Simulation summary

r2SCAN+SOC run on trigonal Ni2In3 (space group #164), (0001) surface, film thickness 16.1 Å finished: mean density of states in a window of roughly ±0.2 eV centred on EF = 0.365 states/eV per atom
PBE0 run on rhombohedral SbI3 (space group R-3), Ge substituting for Sb, under -0.5% of biaxial strain in the (0001) plane, 1 in 8 finished: computed largest energy gap near the Fermi level = 2.120 eV, computed HOMO-LUMO gap = 1.304 eV, total spin moment ms of the cell = 1 Bohr magnetons, largest atomic spin magnetic moment = 0.165 Bohr magnetons [experiment: undoped SbI3 (R-3): band gap 2.1 eV (single crystal, 295 K, optical absorption)]
PET-MAD-S 1.6 (machine-learned potential) run on cubic YAuPb (space group #216), Y_Pb^{0}, 24-atom supercell, referenced to the pure elements finished: E_form = 1.10 eV
PBE run on TaNbN2 (space group Imm2) finished: mean atomic volume = 10.9 A^3/atom
PBE run on HfO2 (space group P42/nmc) finished: unit-cell edge length a = 3.589 Å, c-axis length = 5.229 Å
PBE run on tetragonal YIr2Si2 (space group #139), (100) surface, film thickness 12.0 Å (remark: doubtful: it includes the strain energy of another functional's geometry) finished: surface energy σ = 2.05 J/m²
HSE06@PBE run on CdZnSe2 (space group R3m), (11-20) surface, 4.1 Å film finished: computed band-gap energy = 3.00 eV [experiment: bulk CdZnSe2 (alloy, F-43m): band gap 2.1 eV (experimental value quoted from Adachi's 2009 compilation)]
PET-OMat-S (machine-learned potential) run on NbW3S7Se (space group P3m1), neutral S vacancy (site 4 of 7), 36-atom cell, from the pure elements (remark: doubtful: it includes the strain energy of another functional's geometry) finished: E_form = 2.29 eV
MACE-MPA-0 (machine-learned potential) run on rhombohedral BeGePAs (space group #160), V_Be^{0}, 28-atom supercell, referenced to the pure elements finished: E_form = 1.88 eV
PBE run on monoclinic In2AlGaO6 (space group #8) finished: mean atomic volume = 12.2 A^3/atom
HSE06@PBE run on monoclinic Cd2HgCl6 (space group #12), two-dimensional (2D) nanosheet, number of layers: 1 finished: computed lowest direct band-gap energy E_dir = 4.210 eV
PBE+D3(BJ) run on rhombohedral MnBi2Te4 (space group #166) finished: unit-cell edge length a = 4.280 Å, c-axis length = 40.35 Å [experiment: a = 4.331, c = 40.915 Å (powder X-ray diffraction refinement)]
PBEsol run on Li3Ag (space group P63/mmc) finished: formation energy from the elements = -0.12 eV atom⁻¹
PBEsol run on Fe3Mo (space group Fm-3m) finished: formation energy from the elements = 0.05 eV atom⁻¹
r2SCAN run on triclinic ordered Sn0.3Ge0.4Si0.3 (space group #1), Sn_Ge^{0} (next to 2 Ge, 1 Si and 1 Sn), calculated in a cell of 30 atoms finished: avg. 1NN radial relaxation around the defect (+ outward, − inward) = 0.128 Å, maximum host-atom displacement = 0.141 Å
LDA run on zinc-blende gallium monoarsenide (space group #216), (110) surface, film thickness 4.1 Å (remark: doubtful: it includes the strain energy of another functional's geometry) finished: surface energy σ = 0.64 J/m² [experiment: surface energy 0.87 J/m² ((110) face, fracture energy, fracture experiments)]
PBEsol run on orthorhombic InGaAl3As5 (space group #44) finished: bulk modulus B = 68 GPa
LDA run on rhombohedral Mn2Fe3Co3 (space group #166) finished: magnetization M = 2.03 μB/atom
PET-OMat-S (machine-learned potential) run on orthorhombic InGaAlAs3 (space group #44) finished: arithmetic mean of the Voigt and Reuss shear moduli = 32.61 GPa, polycrystalline Young's modulus (Hill) = 82.28 GPa
r2SCAN run on orthorhombic CdSb (cadmium monoantimonide) (space group #61), (010) surface, film thickness 12.4 Å finished: surface energy σ = 0.39 J/m²
MACE-MPA-0 (machine-learned potential) run on ScAl5In2N8 (space group P2/m) finished: bulk modulus B = 221 GPa
SevenNet-0 (machine-learned potential) run on MgZn3CdO5 (space group Cm) finished: arithmetic mean of the Voigt and Reuss shear moduli = 34.63 GPa, polycrystalline Young's modulus (Hill) = 94.66 GPa, highest zone-center phonon frequency of the computed cell = 538.2 cm⁻¹, mixing energy relative to MgZn4O5 and MgCd4O5 in the Cm structure = 7.466 meV atom⁻¹, ν_VRH = 0.367, speed of sound (longitudinal, polycrystalline) = 5.628 km/s
r2SCAN+rVV10 run on monoclinic ordered Sb2S1.5Te1.5 (space group #8), two-dimensional (2D) nanosheet, 2L finished: computed lowest direct band-gap energy E_dir = 0.424 eV
HSE06 run on rhombohedral V2MnCoSb2 (space group #160), (11-20) surface, film thickness 8.3 Å (remark: doubtful) finished: EA = 4.03 eV
PBE run on trigonal In2GaAs2Sb (space group #156), (11-20) surface, film thickness 8.8 Å finished: EA = 4.04 eV
rev-vdW-DF2 run on orthorhombic TlI (thallium monoiodide) (space group #63), two-dimensional (2D) nanosheet, 4L finished: E_vac − E_VBM = 5.23 eV [experiment: TlI (Cmcm): ionisation energy 5.6 eV (photoelectric emission)]
r2SCAN+rVV10 run on trigonal TaWSSe3 (space group #156), Te_S, substitution level 1/4 (remark: doubtful: it includes the strain energy of another functional's geometry) finished: ΔE_sub = 1.47 eV
HSE06 run on rhombohedral BaScAlB2O7 (space group #146) (remark: doubtful: it includes the strain energy of another functional's geometry) finished: mixing energy relative to BaAl2B2O7 and BaSc2B2O7 in the R32 structure = 4.748 meV atom⁻¹
HSE06 run on diamond (carbon), (111) surface, d_slab = 4.1 Å, hydrogen termination finished: computed lowest direct band-gap energy E_dir = 3.854 eV [experiment: bulk C (diamond, Fd-3m): smallest direct gap 7.3 eV]
AM05 run on face-centered cubic titanium finished: mean density of states in a window of roughly ±0.2 eV centred on EF = 1.649 states/eV per atom, average Fermi velocity = 3.543 10⁵ m/s
r2SCAN run on WNbO4 (space group Cmmm), (010) surface, 14.1 Å film finished: mean density of states in a window of roughly ±0.2 eV centred on EF = 0.434 states/eV per atom
r2SCAN run on CsCd4P3 (space group R-3m), (11-20) surface, 8.7 Å film finished: E_vac − E_VBM = 4.15 eV